| Formula | Symmetry | Case | Functional | Calculated energy band gap [eV] | measured |
|---|---|---|---|---|---|
| tetragonal Sn₂GeSi | P4̄m2 | biaxially strained by -1.5% in the (001) plane | LDA+SOC | 0.00 | - |
| monoclinic Au₃Rb₂KCs₃Cl₃ | Cm | - | r²SCAN+D4 | 3.12 | - |
| Mg2ScWSO5 | P1 | - | r²SCAN+D3(BJ)-ATM | 0.00 | - |
| beta-silver aluminate | - | biaxially strained by -3.6% in the (001) plane | HISS+SOC | 3.31 | unstrained AgAlO2 (Pna21): band gap = 2.95 eV (powder) |
| tetragonal RhTi₂ | I4/mmm | biaxially strained by -1% in the (100) plane | HSE06 | 0.00 | unstrained RhTi2 (phase not stated): band gap = 0 eV (a metal, no gap) |
| trigonal Zn₃CdS₃Te | P3m1 | - | r²SCAN | 0.00 | - |
| CuIn2AsSe2 | I-4m2 | +3% biaxial strain in the (001) plane | HSE06 | 0.27 | - |
| monoclinic RhBiI₆ | C2 | uniaxial strain ∥ [100]: -2.25%, transverse dimensions constant | optB88-vdW | 0.99 | - |
| rhombohedral Al₅In₂P₃As₄ | R3m | uniaxial strain ε = -1.5% along [0001] | HSE06 | 2.00 | - |
| rhombohedral BiLuO₃ | R3̄ | external pressure of 2 GPa | HSE06 | 3.64 | - |
| trigonal Mo₃TiSi₂C₆ | P3m1 | uniaxial strain ε = +0.75% along [0001] | HSE06 | 0.00 | - |
| orthorhombic BeCaBaN₂ | Cmcm | - | HSE06 | 1.92 | - |